Simulation summary

Calculations on AgAlO2 in P63/mmc (+1.5% uniaxial strain along [1-100]) with PBEsol (remark: without LO-TO splitting) yield an ω_max(Γ) of 776 1/cm. Experimentally, unstrained AgAlO2 (3-layer polytype, R-3m) has a highest zone-centre phonon of 711 cm⁻¹ (powder, Raman).

With MACE-MPA-0 (machine-learned potential), we obtain for RuPdGa2 in Fm-3m a lowest q = 0 optical phonon frequency ν_opt (minus sign if imaginary) of 133.8 1/cm.

With PBEsol, we obtain for Rh3Pd3Zn3InGa2 in Cmm2 an electronic DOS in a window of about ±0.4 eV centered on the Fermi energy of 0.344 states/eV per atom, an ω_max(Γ) of the simulation cell of 237.7 1/cm and a ΔE_mix vs. P4mm RhPdZnGa and P4mm RhPdZnIn of 17.74 meV atom⁻¹.

With PBEsol, we obtain for ordered HfTe0.75Se0.25 in C2 an isotropic aggregate VS of 2.276 km s⁻¹ and a Debye temperature (elastic) of 270.5 K.